First-principles data

Calculations on VMoGeSi3 (Amm2) with WC yield a D(E) averaged from about 0.2 eV below to about 0.2 eV above EF of 0.369 states/eV per atom. Calculations on CoPt2Ni (P3m1) (+3% biaxial strain in the (0001) plane, other dimensions held) with GGA-PBEsol yield a D(E) averaged from about 0.2 eV below to about 0.2 eV above EF of 1.235 states/eV per atom, an avg. Fermi velocity vF of 2.962 10⁵ m/s, a spin polarization near the Fermi level of -65.44 %, a largest on-site spin moment of 1.976 Bohr magnetons, a total energy per atom referenced to zero strain of 40.16 meV per atom and a direction-averaged in-plane stress σip (positive for tension) of 15.05 GPa. Calculations on RuSi2 (Fm-3m) (on the lattice of CoSi2) with GGA-PBEsol yield a D(E) averaged from about 0.2 eV below to about 0.2 eV above EF of 0.597 states/eV per atom and an avg. Fermi velocity vF of 6.539 10⁵ m/s. With r²SCAN, we obtain for NbTiSi4 (F222) a D(E) averaged from about 0.2 eV below to about 0.2 eV above EF of 0.241 states/eV per atom. With GGA-PBEsol, we obtain for EuMg2Bi2 (P-3m1) (under biaxial strain of +1.6% in the (0001) plane) a D(E) averaged from about 0.2 eV below to about 0.2 eV above EF of 0.964 states/eV per atom, a spin polarization near the Fermi level of 97.89 %, a largest on-site spin moment of 6.635 Bohr magnetons, a total energy per atom referenced to zero strain of 3.432 meV per atom and a direction-averaged in-plane stress σip (positive for tension) of 1.196 GPa. With GGA-PBE, we obtain for a sheet of TaMoTe4 a D(E) averaged from about 0.2 eV below to about 0.2 eV above EF of 0.725 states/eV per atom. Calculations on ordered Hf0.5Ti0.5Si2 (Amm2) ([100] axis strained uniaxially by -1.2%) with GGA-PBEsol yield a D(E) averaged from about 0.2 eV below to about 0.2 eV above EF of 0.233 states/eV per atom, a total energy per atom referenced to zero strain of 1.829 meV per atom and a stress along the uniaxial loading direction (positive for tension) of -3.027 GPa. Experimentally, unstrained FeB (Pnma) has an ordered moment of 1.1 μB (for Fe, 4 K, magnetisation). Calculations on beta-FeB (Pnma) (-0.8% biaxial strain in the (001) plane) with GGA-PBEsol yield a D(E) averaged from about 0.2 eV below to about 0.2 eV above EF of 0.789 states/eV per atom, a spin polarization near the Fermi level of -75.35 %, a largest on-site spin moment of 1.175 Bohr magnetons, a total energy per atom referenced to zero strain of 1.845 meV per atom and a direction-averaged in-plane stress σip (positive for tension) of -4.358 GPa. With GFN1-xTB (tight binding), we obtain for Ge2SiC (P3m1) (under biaxial strain of +3% in the (0001) plane) a D(E) averaged from about 0.2 eV below to about 0.2 eV above EF of 0.135 states/eV per atom, a total energy per atom referenced to zero strain of 16.28 meV per atom and a direction-averaged in-plane stress σip (positive for tension) of 4.562 GPa. With r²SCAN, we obtain for Au2In5 (I4/mmm) (at 8 GPa) (remark: doubtful) a D(E) averaged from about 0.2 eV below to about 0.2 eV above EF of 0.353 states/eV per atom. Calculations on Cr3MnTe4 (P2/m) with r²SCAN yield a D(E) averaged from about 0.2 eV below to about 0.2 eV above EF of 0.495 states/eV per atom, a spin polarization near the Fermi level of 36.46 % and a largest on-site spin moment of 4.073 Bohr magnetons. With r²SCAN, we obtain for TiNb4C2N3 (R-3m) (at p = 5 GPa) (remark: doubtful) a D(E) averaged from about 0.2 eV below to about 0.2 eV above EF of 0.372 states/eV per atom. With GFN1-xTB (tight binding), we obtain for Si4C (Cm) a D(E) averaged from about 0.2 eV below to about 0.2 eV above EF of 0.058 states/eV per atom. Calculations on Nb2W2CN (P4mm) with r2SCAN+rVV10 yield a D(E) averaged from about 0.2 eV below to about 0.2 eV above EF of 0.295 states/eV per atom. With DFT-LDA, we obtain for In2GaSeS3 (P3m1) (at p = 4.5 GPa) a D(E) averaged from about 0.2 eV below to about 0.2 eV above EF of 0.443 states/eV per atom. With GGA-PBE, we obtain for Sr2ZrNbO6 (P4/mmm) a D(E) averaged from about 0.2 eV below to about 0.2 eV above EF of 0.230 states/eV per atom. Calculations on TiTa (Cmmm) (+1.2% uniaxial strain along [100]) with rSCAN yield a D(E) averaged from about 0.2 eV below to about 0.2 eV above EF of 1.706 states/eV per atom and an avg. Fermi velocity vF of 3.535 10⁵ m/s. With DFT-LDA, we obtain for H2CoO2 (Cm) a D(E) averaged from about 0.2 eV below to about 0.2 eV above EF of 0.497 states/eV per atom, a spin polarization near the Fermi level of -99.52 % and a largest on-site spin moment of 2.621 Bohr magnetons. With SCAN, we obtain for CuZr (Pm-3m) a D(E) averaged from about 0.2 eV below to about 0.2 eV above EF of 1.414 states/eV per atom and an avg. Fermi velocity vF of 2.792 10⁵ m/s. Calculations on Zr2Nb3N5 (R-3m) (on the lattice of Ti2Nb3N5) with r²SCAN yield a D(E) averaged from about 0.2 eV below to about 0.2 eV above EF of 0.373 states/eV per atom. With vdW-DF-cx, we obtain for Ta3Mn3Sb2 (Pmm2) a D(E) averaged from about 0.2 eV below to about 0.2 eV above EF of 0.656 states/eV per atom, a spin polarization near the Fermi level of 28.22 % and a largest on-site spin moment of 2.315 Bohr magnetons. With WC, we obtain for Fe2PBr (R-3m) (remark: doubtful) a D(E) averaged from about 0.2 eV below to about 0.2 eV above EF of 0.516 states/eV per atom and a spin polarization near the Fermi level of -65.71 %. With GGA-PBE, we obtain for Au4Zn (R-3m) (under biaxial strain of +2.4% in the (0001) plane) (remark: doubtful) a D(E) averaged from about 0.2 eV below to about 0.2 eV above EF of 0.332 states/eV per atom and a total energy per atom referenced to zero strain of 7.027 meV per atom. With DFT-LDA, we obtain for V3Sb2Se3 (P-62m) ([0001] axis strained uniaxially by +2.4%) a D(E) averaged from about 0.2 eV below to about 0.2 eV above EF of 0.823 states/eV per atom, a spin polarization near the Fermi level of 56.57 % and a largest on-site spin moment of 1.431 Bohr magnetons. Calculations on NiAg3 (I4/mmm) with DFT-LDA (remark: doubtful) yield a D(E) averaged from about 0.2 eV below to about 0.2 eV above EF of 0.459 states/eV per atom. Calculations on LiScZr2 (Pmm2) (at p = 6 GPa) with GGA-PBEsol yield a D(E) averaged from about 0.2 eV below to about 0.2 eV above EF of 1.116 states/eV per atom and an avg. Fermi velocity vF of 2.549 10⁵ m/s. Calculations on InAlSb2 (Cm) with r²SCAN yield a D(E) averaged from about 0.2 eV below to about 0.2 eV above EF of 0.400 states/eV per atom. Calculations on Zr2InS3 (P-3m1) (on the lattice of Zr2InSe3) with GGA-PBE yield a D(E) averaged from about 0.2 eV below to about 0.2 eV above EF of 0.553 states/eV per atom. Calculations on ZrPb3C4 (Pm) (at p = 3 GPa) with GGA-PBEsol yield a D(E) averaged from about 0.2 eV below to about 0.2 eV above EF of 0.265 states/eV per atom. Calculations on Sc2RuFeO6 (Pmm2) with GGA-PBEsol yield a D(E) averaged from about 0.2 eV below to about 0.2 eV above EF of 0.377 states/eV per atom, a spin polarization near the Fermi level of -63.58 % and a largest on-site spin moment of 3.432 Bohr magnetons. Calculations on Rh3Co7 (P3m1) (under biaxial strain of +1% in the (0001) plane) with DFT-LDA yield a D(E) averaged from about 0.2 eV below to about 0.2 eV above EF of 1.158 states/eV per atom, a spin polarization near the Fermi level of -14.39 % and a largest on-site spin moment of 1.697 Bohr magnetons. Calculations on ZrSiCSn (Pmm2) with r²SCAN yield a D(E) averaged from about 0.2 eV below to about 0.2 eV above EF of 0.605 states/eV per atom and an avg. Fermi velocity vF of 3.789 10⁵ m/s.